DFT results

DFT (PBEsol) run on InAl2N3 (P3m1) finished: density ρ = 4.835 g/cm³, average nearest-neighbor distance ⟨dNN⟩ = 1.922 Å, lattice constant a = 3.229 Å, c-axis lattice parameter = 8.018 Å, ⟨d⟩ from the In site to its 4 NNs = 2.103 Å
hybrid DFT (HSE06) run on NiMnCl4 (Cmmm, No. 65) finished: net magnetization = 0.50 μ_B/atom
PBE+D3(BJ) run on rhombohedral Sb (R-3m) finished: cell volume per atom = 29.8 Å³ per atom; vs measured: volume = 30.20 Å³/atom (diffraction)
DFT (PBEsol) run on HfGeN2 (P4/mmm, No. 123) finished: Debye temperature (elastic) = 429.5 K
MACE-MPA-0 (machine-learned potential) run on MnCoSb2As2 (Pm), +3.6% shear strain between [010] and [001] finished: strain energy = 3.656 meV per atom, shear component of the stress tensor = 1.759 GPa
PET-OMAD-S+D3(BJ) (machine-learned potential) run on LiSbO2 (Pmma, No. 51), +2% isotropic strain within the (001) plane (remark: doubtful: it relaxed to a cell whose proportions differ from the given one's by over 8%) finished: strain energy = 3.248 meV per atom, avg. in-plane stress (+ = tension) = 2.890 GPa
DFT (LDA) run on ZrSe2 (zirconium diselenide) (Fm-3m, No. 225) finished: D(E) averaged from about 0.2 eV below to about 0.2 eV above EF = 0.713 states/eV per atom, mean Fermi speed = 2.833 10⁵ m/s
GFN1-xTB (tight binding) run on ordered Sn0.25Si0.75 (R3m, No. 160), using the GeSi3 cell parameters finished: lowest optical phonon frequency at Γ (imaginary shown as negative) = 26.56 cm^-1
DFT (PBE) run on MnAuCoNi5 (Pmmm) finished: net magnetization = 0.94 μ_B/atom
DFT (LDA) run on ordered Sn0.375Si0.625 (Cm, No. 8) finished: lattice constant a = 26.86 Å, unit cell dimension b = 4.053 Å, c-axis lattice parameter = 7.186 Å, density ρ = 4.234 g/cm³, average nearest-neighbor distance ⟨dNN⟩ = 2.457 Å, β (conventional cell) = 95.11 °
MACE-MPA-0 (machine-learned potential) run on Zr2Sr3S4Te3 (I4mm, No. 107) finished: formation energy from the elements = -1.42 eV atom⁻¹
GW (G0W0 from PBE) run on rutile titanium dioxide (P42/mnm, No. 136), +3.6% isotropic strain within the (001) plane finished: theoretical band-gap energy = 3.26 eV; vs measured: unstrained TiO2 (rutile, P42/mnm): band gap = 3.0 eV
rVV10+U run on HfWO4 (P-421m, No. 113) finished: D(E) averaged from about 0.4 eV below to about 0.4 eV above EF = 0.379 states/eV per atom
DFT (PBEsol) run on Hf3ZrS8 (Pmm2) finished: density ρ = 6.189 g/cm³, average nearest-neighbor distance ⟨dNN⟩ = 2.513 Å, lattice constant a = 4.340 Å, unit cell dimension b = 8.667 Å, c-axis lattice parameter = 6.300 Å, ⟨d⟩ from the S site to its 2 NNs = 2.517 Å
revPBE run on Pt (platinum), at 12 GPa finished: theoretical band-gap energy = 0.00 eV; vs measured: Pt (Fm-3m) at ambient pressure: band gap = 0 eV (a metal, no gap)
DFT (PBEsol) run on ordered Ga0.75Al0.25As (Pc, No. 7) finished: E − E(Pmm2 ordering) = 0.018 meV per atom
PET-MAD-S 1.6 (machine-learned potential) run on WS2 (tungsten disulfide), two-dimensional (2D) nanosheet (remark: without LO-TO splitting) finished: top zone-centre optical mode = 411 cm^-1
MACE-MPA-0 (machine-learned potential) run on Pd3Ni5 (I4/mmm, No. 139) finished: formation energy from the elements = 0.05 eV atom⁻¹
PBE+D3(BJ) run on 4H-gallium selenide, +2.4% isotropic strain within the (0001) plane finished: cell volume per atom = 25.3 Å³ per atom; vs measured: unstrained GaSe (P63mc): volume = 24.41 Å³/atom (diffraction)
SevenNet-0 (machine-learned potential) run on CuNi2 (I4/mmm, No. 139) finished: formation energy from the elements = 0.42 eV atom⁻¹
WC run on GaBNSb (P3m1) finished: cell volume per atom = 15.0 Å³ per atom
DFT (PBEsol) run on ordered TaSi0.5Ge0.5 (Pmm2, No. 25), +1.5% strain applied along the [010] axis finished: lowest optical phonon frequency at Γ (imaginary shown as negative) = 125.2 cm^-1
DFT (PBEsol) run on Sn2PbBaO6 (P4/mmm, No. 123), at 15 GPa finished: cell volume per atom = 12.8 Å³ per atom
DFT (r2SCAN) run on TaAsCl, two-dimensional (2D) nanosheet (remark: without LO-TO splitting) finished: top zone-centre optical mode = 312 cm^-1